Calculated properties

ordered W$_{0.5}$Mo$_{0.5}$S$_{1.5}$Se$_{0.5}$ (P3m1, #156) by PBE+D3(BJ) → E$_{form}$ -0.88 eV atom⁻¹
Bi3SbS6, sheet by PBE+D3(BJ) (remark: doubtful) → ionization potential 6.12 eV
AsGa$_{6}$Sb$_{5}$ (Cm, #8) by SCAN (remark: doubtful: it includes the strain energy of another functional's geometry) → E$_{form}$ -0.18 eV atom⁻¹
AsBrCaMg (Pmm2, #25) by PBE (remark: without LO-TO splitting) → highest Γ-point phonon frequency 333 1/cm
Al$_{3}$TaTi$_{2}$ (P4/mmm, #123) by LDA → density 6.352 g cm⁻³, mean distance to the closest neighbouring atom 2.768 Å, cell parameter a 2.768 Å, cell length c 12.20 Å, average distance from the Al site to its first coordination shell 2.931 Å
ε-hafnium dihydride by PBEsol → cell volume per atom 8.5 Å^3/atom [lab value: volume 8.77 Å³/atom (diffraction)]
tetragonal yttrium oxychloride by PBEsol → cell parameter a 3.864 Å, cell length c 6.574 Å, density 4.750 g cm⁻³, mean distance to the closest neighbouring atom 2.489 Å, minimum first-shell coordination distance d$_{min}$ of Cl 3.011 Å, largest Cl–ligand distance in the first coordination shell 3.864 Å [lab value: a = 3.908, c = 6.605 Å (tetragonal, PbFCl type, single crystal)]
MgZnO2 (Cm), +3% uniaxial strain along [001] by r²SCAN (remark: doubtful: it includes the strain energy of another functional's geometry) → energy relative to the unstrained structure 7.766 meV atom⁻¹
O$_{7}$TaY$_{3}$ (Cmme, #67) by PBE → E$_{form}$ -3.20 eV atom⁻¹
ordered GeS$_{0.375}$Se$_{0.25}$Te$_{0.375}$ (C2/m, #12) by r²SCAN → cell volume per atom 23.7 Å^3/atom
ordered Ge$_{0.5}$Si$_{0.5}$C (P6$_{3}$mc, #186) by PBE (remark: without LO-TO splitting) → highest Γ-point phonon frequency 860 1/cm
O$_{5}$SnW (I4mm, #107) by r2SCAN+D3(BJ) (remark: doubtful) → directionally averaged hole effective mass (harmonic mean) 1.505 m_e
cadmium iodide, ultrathin sheet, +1% biaxial strain in its plane by MACE-MPA-0 (machine-learned potential) (remark: without LO-TO splitting) → highest Γ-point phonon frequency 130 1/cm
Be$_{2}$SeTe$_{4}$Zn$_{3}$ (Imm2, #44) by LDA → average electron effective mass 0.38 m_e
CuI (P4/nmm) by GW (G0W0@PBE) → calculated energy band gap 2.30 eV [lab value: CuI (cubic (Td)): band gap 3.12 eV (single crystal, direct)]
Al$_{6}$Co$_{2}$CuNiTi$_{2}$ (Pmm2, #25) by PBE → density of states N(E) averaged over approximately E$_{F}$ ± 0.4 eV 0.684 states/eV per atom
alpha-C$_{2}$SiTi$_{3}$, +2.4% biaxial strain in the (0001) plane by PBE → density of states N(E) averaged over approximately E$_{F}$ ± 0.4 eV 0.310 states/eV per atom
Fe$_{3}$NV (P4/mmm, #123), -1.5% biaxial strain in the (110) plane by PBE (remark: doubtful) → density of states N(E) averaged over approximately E$_{F}$ ± 0.2 eV 0.885 states/eV per atom, spin polarization around the Fermi energy -32.75 %, largest local magnetic moment (spin contribution) 2.636 Bohr magnetons
Ir$_{3}$Mn$_{4}$RhSi$_{4}$ (Pm, #6), -1.6% uniaxial strain along [010] by PBE → largest Ir–ligand distance in the first coordination shell 2.446 Å, mean ε$_{trans}$ 0.618 %
ordered Hf$_{0.5}$Ti$_{0.5}$SSe, ultrathin sheet by SCAN → E$_{vac}$ − E$_{CBM}$ 5.44 eV
As$_{4}$CdSY$_{4}$ (R3m, #160), -1% uniaxial strain along [0001] by PBE → directionally averaged hole effective mass (harmonic mean) 1.763 m_e, energy relative to the unstrained structure 0.377 meV atom⁻¹, uniaxial stress σ (positive in tension) -0.342 GPa
IK$_{4}$P (R$\bar{3}$m, #166) by LDA (remark: doubtful: differences from other cells or methods may come from unequal k-meshes, smearings or other settings) → VRH shear modulus G 6.85 GPa, modulus of elasticity (Hill average) 17.82 GPa, C$_{11}$ 27.68 GPa, C$_{12}$ 12.63 GPa, C$_{13}$ 10.45 GPa, C$_{33}$ 17.09 GPa
Co$_{3}$Ge$_{2}$Hf$_{3}$Si (P$\bar{6}$, #174) by r²SCAN (remark: doubtful) → largest local magnetic moment (spin contribution) 0.521 Bohr magnetons
lead tin fluoride (C222$_{1}$, #20), -1% biaxial strain in the (010) plane by r²SCAN → largest Sn–ligand distance in the first coordination shell 2.270 Å, lattice strain Δd/d$_{0}$ of the (010) planes 0.203 %
ordered WGe$_{0.5}$Si$_{0.5}$O$_{4}$ (Cmmm, #65) by PBEsol → E$_{form}$ -2.14 eV atom⁻¹
ordered Cd$_{0.2}$Zn$_{0.8}$O (R3m, #160), on the lattice of MgZn4O5 by PBE → mean distance to the closest neighbouring atom 1.970 Å, avg. NN distance at the Cd site (4 neighbors) 2.146 Å
CGe$_{2}$Si$_{2}$Sn (I$\bar{4}$m2, #119) by LAK → cell volume per atom 19.9 Å^3/atom
As$_{2}$Cl$_{2}$VW (P$\bar{6}$m2, #187) by vdW-DF-cx → density of states N(E) averaged over approximately E$_{F}$ ± 0.2 eV 0.614 states/eV per atom
Fe$_{2}$NiV (R$\bar{3}$m, #166) by PBE → largest local magnetic moment (spin contribution) 1.830 Bohr magnetons
ordered In$_{2}$S$_{0.5}$Se$_{0.5}$Te$_{2}$ (C2/m, #12), at 4 GPa by PBE+D3(BJ) → density of states N(E) averaged over approximately E$_{F}$ ± 0.2 eV 0.353 states/eV per atom
Mn$_{2}$NiO$_{6}$Sn (R3, #146), +3% biaxial strain in the (0001) plane by MS2 → magnetization M 0.60 μB per atom
delta′-NbN (P63/mmc), at 10 GPa by PBE → cell volume per atom 10.4 Å^3/atom [lab value: NbN (P63/mmc) at ambient pressure: volume 10.55 Å³/atom (diffraction)]